When CoPd2TlH [#123] (treated as non-magnetic) is calculated with DFT (r2SCAN), the volume is 12.7 Å³ per atom.
When WBeB [P63/mmc] is calculated with DFT (r2SCAN), the volume is 9.2 Å³ per atom.
We ran DFT (r2SCAN) on CuGe2O5 [P1] and found that its volume is 9.7 Å³ per atom.
We ran DFT (r2SCAN) on HfRh2Sn2 [#59] and found that its volume is 19.4 Å³ per atom.
We ran DFT (r2SCAN) on Cd2Sc2O5 [#12] and found that its volume is 13.0 Å³ per atom.
We ran DFT (r2SCAN) on PbSi6 [#63] and found that its volume is 19.5 Å³ per atom.
When Sr4CoPd3As4 [#194] is calculated with DFT (PBEsol), the volume is 22.5 Å³ per atom.
We ran DFT (r2SCAN) on TaRe2C2 [#164] and found that its volume is 11.4 Å³ per atom.
When La2FeCrO6 [#14] is calculated with r2SCAN+U, the volume is 12.0 Å³ per atom.
We ran DFT (r2SCAN) on D019 WCo3 (treated as non-magnetic) and found that its volume is 11.2 Å³ per atom. Experiment gives WCo3 (P63/mmc) a volume of 11.69 Å³/atom (diffraction).
We ran DFT (r2SCAN) on Mn4CoSiB2 [#38] and found that its volume is 10.3 Å³ per atom.
When Sr2SbF [#129] is calculated with DFT (r2SCAN), the volume is 27.7 Å³ per atom.
We ran DFT (PBEsol) on VCrPt4 [#59] and found that its volume is 14.1 Å³ per atom.
When MnFeIn2O6 [#73] is calculated with r2SCAN+U, the volume is 11.9 Å³ per atom.
We ran DFT (r2SCAN) on Li3C2Br [Cm] and found that its volume is 16.5 Å³ per atom.
We ran DFT (r2SCAN) on Mg2BeO3 [#31] and found that its volume is 8.5 Å³ per atom.
When RaMn2N2 [#87] is calculated with DFT (r2SCAN), the volume is 20.2 Å³ per atom.
We ran DFT (r2SCAN) on V5Ni [Cmcm] and found that its volume is 12.7 Å³ per atom.
When C3Sb5As [#166] is calculated with r2SCAN+rVV10, the volume is 24.4 Å³ per atom.
We ran DFT (r2SCAN) on LaO(O2) [#63] and found that its volume is 13.5 Å³ per atom.
When HfZr2C [#166] is calculated with DFT (r2SCAN), the volume is 18.5 Å³ per atom.
We ran DFT (r2SCAN) on ScCo2 [Fd-3m] (no spin) and found that its volume is 13.0 Å³ per atom. When ScCo2 (Fd-3m) is measured, the volume is 13.63 Å³/atom (diffraction).
When La3NbS5 [#62] is calculated with r2SCAN+rVV10, the volume is 22.0 Å³ per atom.
When Sr3AlWN5 [C2/c] is calculated with DFT (r2SCAN), the volume is 16.5 Å³ per atom.